DFT results

orthorhombic Al2SSe2 in Imm2, No. 44 by hybrid DFT (HSE06) => theoretical minimum direct band gap 3.329 eV, orientationally averaged effective hole mass (harmonic average) 1.192 m₀
trigonal CsGeSbI6 in P312, No. 149, at 4 GPa by DFT (r2SCAN) => theoretical minimum direct band gap 2.262 eV
CdZn3O4 in Amm2 by r2SCAN+D3(BJ) => theoretical minimum direct band gap 0.735 eV; vs measured: CdZn3O4 (alloy, P63mc): band gap 2.46 eV (film, near-band-edge luminescence)
NaLiSn2I6 in R3 by HISS+SOC => theoretical minimum direct band gap 2.524 eV, arithmetic mean of the Voigt and Reuss shear moduli 4.05 GPa, Young's modulus (Voigt–Reuss–Hill average) 10.45 GPa, single-crystal elastic constant C11 13.53 GPa, single-crystal elastic constant C12 6.95 GPa, single-crystal elastic constant C13 5.25 GPa
trigonal Pb2MgS3 in P-3m1, No. 164 by DFT (LDA) => theoretical minimum direct band gap 0.726 eV
tetragonal MgBeGe2P4 in I-4, No. 82, +2% biaxial strain in the (110) plane by MS0 => theoretical minimum direct band gap 1.720 eV
orthorhombic CsAlS2 in Ama2, No. 40 by LDA+SOC => theoretical minimum direct band gap 3.022 eV
tetragonal CdAl2GeN4 in I-42m, No. 121 by hybrid DFT (HSE06) => theoretical minimum direct band gap 3.423 eV
monoclinic ZrPt2S5Se in Cm, No. 8 by SCAN+rVV10 => theoretical minimum direct band gap 0.998 eV
rhombohedral YZnPO in R-3m, No. 166, +4.5% shear strain between [1-100] and [11-20] by HISS => theoretical minimum direct band gap 2.205 eV, strain energy per atom 6.906 meV per atom, shear stress 3.002 GPa
hexagonal CsAgSe in P6_3/mmc, No. 194 by DFT (LDA) (remark: doubtful: the gap is so narrow that the bands may be crossed or inverted) => theoretical minimum direct band gap 0.057 eV
trigonal NaYSe2 in P-3m1, No. 164, on the lattice of NaInSe2 by DFT (r2SCAN) => theoretical minimum direct band gap 2.874 eV